First-principles data

* Sc3Y2GaN6 [P3m1]: PBEsol (remark: without LO-TO splitting) top optical phonon 757 cm⁻¹
* Na2 S4 Sn1 Zr1 [P2/m]: PBEsol (remark: without LO-TO splitting) top optical phonon 295 cm⁻¹
* Bi1 La1 O2 Se1 [I4mm]: PBEsol (remark: without LO-TO splitting) top optical phonon 433 cm⁻¹
* rhombohedral Al₄C₃: r²SCAN (remark: without LO-TO splitting) top optical phonon 886 cm⁻¹ [measured: highest zone-centre phonon 864.4 cm⁻¹ (powder, Raman)]